Computed values

- corundum-type Mg4Ta2O9 (P-3c1): optB86b-vdW (remark: without LO-TO splitting) top zone-centre optical mode 800 1/cm; vs experimental value: highest zone-centre phonon = 823 cm⁻¹ (powder, 84 K, Raman scattering)
- KI (Fm-3m): PBEsol (remark: without LO-TO splitting) top zone-centre optical mode 99 1/cm; vs experimental value: KI (Fm-3m): highest zone-centre phonon = 101 cm⁻¹ (film, far-infrared transmission)
- CdSiP2 (cadmium silicon phosphide) (I-42d): r²SCAN0 (remark: without LO-TO splitting) top zone-centre optical mode 499 1/cm
- orthorhombic palladium diselenide: optB88-vdW (remark: without LO-TO splitting) top zone-centre optical mode 243 1/cm; vs experimental value: highest zone-centre phonon = 271.5 cm⁻¹ (orthorhombic puckered pentagonal layered, 300 K, Raman)
- rock salt strontium sulphide: MS2 (remark: without LO-TO splitting) top zone-centre optical mode 190 1/cm; vs experimental value: zone-centre TO phonon = 185 cm⁻¹
- B1 lead(II) sulfide: vdW-DF-cx (remark: without LO-TO splitting) top zone-centre optical mode 79 1/cm; vs experimental value: highest zone-centre phonon = 65.04 cm⁻¹ (300 K, zone-centre TO phonon)
- wurtzite cadmium selenide (P6_3mc): SCAN (remark: without LO-TO splitting) top zone-centre optical mode 189 1/cm
- trippkeite copper(II) metaarsenite: BLYP (remark: it relaxed far from the starting structure; without LO-TO splitting) top zone-centre optical mode 720 1/cm; vs experimental value: highest zone-centre phonon = 806.4 cm⁻¹ (tetragonal trippkeite (schafarzikite type), 295 K, Raman spectroscopy)
- Sn4As3 (R-3m): HSE06+D3 (remark: without LO-TO splitting) top zone-centre optical mode 181 1/cm; vs experimental value: Sn4As3 (R3m): highest zone-centre phonon = 178 cm⁻¹ (single crystal, polarized Raman)
- ZB gallium(III) arsenide: HSE06 (remark: without LO-TO splitting) top zone-centre optical mode 268 1/cm; vs experimental value: highest zone-centre phonon = 268.2 cm⁻¹ (far-infrared ellipsometry)
- Ta4AlC3 (P63/mmc): r²SCAN, harmonic (remark: without LO-TO splitting) top zone-centre optical mode 680 1/cm; vs experimental value: highest zone-centre phonon = 685 cm⁻¹ (α, highest Raman-active mode, E1g, Raman spectroscopy)
- cubic BAs (F-43m): rVV10 (remark: without LO-TO splitting) top zone-centre optical mode 669 1/cm; vs experimental value: highest zone-centre phonon = 697.7 cm⁻¹ (zinc blende, single crystal, Raman spectroscopy)
- RuO2 (ruthenium(IV) oxide) (P4_2/mnm): SCAN (remark: without LO-TO splitting) top zone-centre optical mode 721 1/cm; vs experimental value: highest zone-centre phonon = 715 cm⁻¹ (rutile, B2g, highest of Raman-active modes only, Raman scattering)
- Na2IrO3 (C2/m): r²SCAN, harmonic (remark: without LO-TO splitting) top zone-centre optical mode 570 1/cm
- cubic BZO: r²SCAN+D3 (remark: without LO-TO splitting) top zone-centre optical mode 505 1/cm; vs experimental value: highest zone-centre phonon = 516 cm⁻¹ (cubic perovskite, single crystal, infrared reflectivity with Kramers-Kronig analysis)
- rock-salt NaF (Fm-3m): vdW-DF2 (remark: without LO-TO splitting) top zone-centre optical mode 246 1/cm; vs experimental value: highest zone-centre phonon = 250.5 cm⁻¹